DFT results

According to PET-OMat-S (machine-learned potential), GdYP2 (R-3m) has a K0 of 79 GPa. In the lab, unstrained NaAlSi (P4/nmm) shows a volume of 21.03 Å³/atom (diffraction). According to DFT-PBEsol, NaAlSi (P4/nmm, tetragonal) (+0.75% biaxial strain in the (001) plane) has a V/N of 20.7 Å3/atom. At the PET-OMat-S (machine-learned potential) level, CaScBiTe₂Se₂ (P2/m, monoclinic) (remark: without LO-TO splitting) shows a highest Γ-point phonon frequency of 215 cm-1. According to DFT-r2SCAN, WMo₃S₃Te₅ (Pm, monoclinic) (-0.8% biaxial strain in the (001) plane) has a directionally averaged hole effective mass (harmonic mean) of 2.113 m₀. When AlP (F-43m) is measured, a = 5.47 Å (300 K) and the density is 2.4 g/cm³ (cubic, 300 K). According to DFT (LDA), zinc blende AlP (F4̄3m, cubic) has a cell parameter a of 5.434 Å, a density ρ of 2.399 g/cm^3, an average nearest-neighbor distance ⟨dNN⟩ of 2.353 Å, a shortest P nearest-neighbour distance of 2.353 Å and a longest P–neighbour distance in the first coordination sphere of 2.353 Å. At the DFT-r2SCAN level, HfTiN₂ (Pmmn, orthorhombic) (-2% biaxial strain in the (001) plane) shows a V/N of 10.4 Å3/atom. In experiments on unstrained NbRuSi (TiFeSi type, oI36, Ima2), the band gap is 0 eV (a metal, no gap). At the r2SCAN+rVV10 level, NbRuSi (F4̄3m, cubic) (on the lattice of VRuSi) shows a theoretical Eg of 0.00 eV. At the DFT-PBE level, hexagonal Ta₂N (P3̄1m, trigonal) (+2.4% uniaxial strain along [0001], other dimensions held) shows a N(E) within ~0.2 eV of EF of 0.371 states/eV per atom and a stress along the uniaxial loading direction (positive for tension) of 10.27 GPa. At the DFT-PBEsol level, LiHS (Pmc2₁, orthorhombic) (-2% uniaxial strain along [010]) shows a longest H–neighbour distance in the first coordination sphere of 1.359 Å and a mean transverse normal strain of 0.367 %. At the mBJ level, WMoO₆ (P2₁, monoclinic) (remark: doubtful) shows a directionally averaged hole effective mass (harmonic mean) of 1.965 m₀. At the revPBE level, Cu₂ZrP₂ (P3̄m1, trigonal) shows a N(E) within ~0.2 eV of EF of 0.141 states/eV per atom. According to SevenNet-0 (machine-learned potential), CaCo₂Ge₂ (I4/mmm, tetragonal) has a V/N of 16.5 Å3/atom. When SiC (cubic, F-43m) is measured, the smallest direct gap is 6.0 eV (300 K). According to GW (G0W0 from PBE), 4H-SiC (P6₃mc, hexagonal) has a theoretical lowest direct band-gap energy E_dir of 4.327 eV. According to DFT-r2SCAN, RuIr2NbO8 (Imm2) (+1.5% shear strain between [100] and [010]) has a N(E) within ~0.4 eV of EF of 0.388 states/eV per atom. According to PET-OMat-S (machine-learned potential), ScBi2FeO6 (R3) (remark: not the ground state) has a K0 of 103 GPa. At the DFT-r2SCAN level, PbFCl-type ZrOS (+2% uniaxial strain along [110]) shows a me* of 0.43 m₀. At the DFT-PBEsol level, Ga₂AlP₃ (Cc, monoclinic) (+0.75% uniaxial strain along [001]) shows a longest P–neighbour distance in the first coordination sphere of 2.369 Å and a mean transverse normal strain of -0.180 %. At the DFT (LDA) level, Ba2SnTiO6 (Fm-3m) (+1% biaxial strain in the (001) plane) shows a theoretical lowest direct band-gap energy E_dir of 2.552 eV. According to PET-OMat-S (machine-learned potential), PbSnS₃ (R3m, rhombohedral) has a K0 of 15 GPa. At the DFT (LDA) level, cubic BaTiO₃ (+2% uniaxial strain along [001]) shows a strain energy per atom of 3.912 meV per atom and a stress along the uniaxial loading direction (positive for tension) of 5.180 GPa. According to PBE0, Ta₂VNbO₁₀ (Amm2, orthorhombic) (at 15 GPa) has a theoretical Eg of 4.08 eV. At the WC level, Sr₂Y₂CP₂ (P6̄m2, hexagonal) (+3% uniaxial strain along [1-100]) shows a N(E) within ~0.2 eV of EF of 0.182 states/eV per atom. According to PBEsol0, In₂Te₅ (I4/m, tetragonal) (+2.25% uniaxial strain along [001], other dimensions held) has a theoretical Eg of 1.83 eV. At the HSE06@PBE level, Si2GeO6 (C2) shows a theoretical lowest direct band-gap energy E_dir of 6.682 eV.